Computed values

## cubic Ga3AlP4 [P-43m, No. 215]
LDA results
ΔHf: -0.44 eV/atom

## L21 AlFeCo2, neutral missing Al atom, simulation box of 32 atoms
PBEsol results
mean density of states in a window of roughly ±0.4 eV centred on EF: 0.493 states/eV per atom
net magnetic moment of the simulation cell (spin only): 37.2 μB
highest spin moment of any atom: 2.671 μB

## orthorhombic Ca6As2ICl2Br3 [Pmm2, No. 25]
SevenNet-l3i5 (machine-learned potential) results
ΔHf: -1.84 eV/atom

## Li3Cd [Fm-3m], (110) surface, 9.3 Å film
PBEsol results
vertical distance between the film's topmost and bottommost nuclei: 7.432 angstrom
closest atom–atom distance: 2.772 angstrom

## orthorhombic Ta2Hf3C5 [Immm, No. 71], B substituting for C (next to 2 Hf and 4 Ta), 10% B substitution
PBEsol results
mean density of states in a window of roughly ±0.4 eV centred on EF: 0.236 states/eV per atom

## rhombohedral Zn3MgO4(11-20) slab [R3m, No. 160], film 8.1 angstroms in thickness
r²SCAN results
surface formation energy: 1.24 J/m²

## L21 AlCo2V(110) slab, film 4.0 angstroms in thickness
PBEsol results
mean nearest-neighbour (NN) spacing: 2.299 angstrom
vertical distance between the film's topmost and bottommost nuclei: 2.438 angstrom
closest atom–atom distance: 2.231 angstrom

## orthorhombic MoW3S4Se4 [Pmm2, No. 25], neutral missing W atom (site 1 of 3), simulation box of 24 atoms
rev-vdW-DF2 results
average outward relaxation of the first-neighbor shell around the defect: 0.032 angstrom
largest atomic shift in the host crystal: 0.068 angstrom

## cubic Co7Ti4Ge6 [Im-3m, No. 229]
PBEsol results
remark: doubtful: the average over energy may be far from the value at the Fermi level itself, and can even change the other way
mean density of states in a window of roughly ±0.4 eV centred on EF: 0.615 states/eV per atom

## AlN [Fm-3m]
LDA results
mean atomic volume: 8.1 Å^3/atom
expt.: AlN (P63mc): volume = 10.43 Å³/atom (diffraction)

## CdCl2-type CdBr2 [R-3m], sheet, 2 layers
PET-MAD-S 1.6+D3(BJ) (machine-learned potential) results
cleavage energy Ecl: 0.25 J/m²

## SrCoNiAs2 [I-4m2]
PBE results
ΔHf: -0.62 eV/atom

## WMoSeSTe2 [P3m1], Cl substituting for Se, 1 in 4
rev-vdW-DF2 results
energy of substitution: 0.71 eV

## tetragonal RuTiO4 [P-42_1m, No. 113], neutral missing Ru atom, 24-atom supercell, referenced to the pure elements
rSCAN results
remark: doubtful: it includes the strain energy of another functional's geometry
energy of formation: 5.09 eV

## rhombohedral SiC(11-20) slab [R3m, No. 160], film 6.2 angstroms in thickness
non-SCC DFTB (tight binding) results
surface formation energy: 2.47 J/m²
expt.: SiC (phase not stated): mean surface energy = 2.8 J/m² (ceramic)

## monoclinic CuBe3 [C2/m, No. 12], neutral missing Cu atom, simulation box of 24 atoms
LDA results
average outward relaxation of the first-neighbor shell around the defect: -0.049 angstrom
largest atomic shift in the host crystal: 0.183 angstrom

## WO2, (100) surface slab, thickness ~10 Å, S replacing the outermost O atoms
PBEsol results
mean density of states in a window of roughly ±0.2 eV centred on EF: 0.339 states/eV per atom

## NiAs-type CrTe(11-20) slab, film 4.0 angstroms in thickness
PBEsol results
remark: doubtful
mean density of states in a window of roughly ±0.4 eV centred on EF: 0.814 states/eV per atom
spin polarization ratio near the Fermi energy: 60.83 %

## orthorhombic Au2SO4 [Fddd, No. 70], free-standing 2D crystal, 4-layer stack
r2SCAN+D3(BJ) results
ionization energy: 5.75 eV

## tetragonal MgHgS2 [P4/mmm, No. 123]
PET-OMat-S (machine-learned potential) results
mean atomic volume: 20.0 Å^3/atom

## monoclinic SnGe4Te5(010) slab [Cm, No. 8], film 4.2 angstroms in thickness
PBE results
E_vac − E_CBM: 3.96 eV

## InGa2AlAs4 [Cm]
PBE results
elastic Debye temperature θD: 304.5 K

## tetragonal ZnTe [I-4m2, No. 119], I substituting for Te, doped with 25% iodine and biaxially strained by -1.2% in the (001) plane
LDA results
remark: doubtful: it relaxed to a cell whose proportions differ from the given one's by over 8%
calculated maximum bandgap in the neighbourhood of the Fermi energy: 1.174 eV
calculated E_LUMO − E_HOMO: 0.000 eV
expt.: undoped ZnTe (F-43m): band gap = 2.26 eV (298 K)

## monoclinic Ti3CN2(100) slab [C2/m, No. 12], film 9.0 angstroms in thickness
PBEsol results
vacuum work function: 3.73 eV